Simulation summary

crystal  space group  system  expt.  functional  volume [Å³/atom]
3R-S2W  -  +2% equibiaxial strain in (10-10)  unstrained S2W (R3m): volume = 17.74 Å³/atom (diffraction)  optB88-vdW  18.9
Sr2AlSbO6  Fm-3m  at 10 GPa  -  PBE  11.5
AgAu2Sb  R-3m  at 4.5 GPa  -  PBEsol  18.4
1T-Se2Sn  P-3m1, #164  under uniaxial strain of -1.5% in the [1-100] direction  unstrained Se2Sn (P-3m1): volume = 25.74 Å³/atom (diffraction)  SevenNet-0+D3(BJ) (machine-learned potential)  24.8
FLi  -  -  volume = 8.17 Å³/atom (diffraction)  PET-OMat-S (machine-learned potential)  8.4
V6CN5  P2/m  +1% biaxial strain in the (001) plane  -  r2SCAN  8.8
KNbO3  Amm2, #38  -1.5% equibiaxial strain in (100)  unstrained KNbO3 (Amm2): volume = 12.94 Å³/atom (diffraction)  PET-OMat-S (machine-learned potential)  13.4
TaOS  Pmn21  at 6 GPa  -  PBE  14.9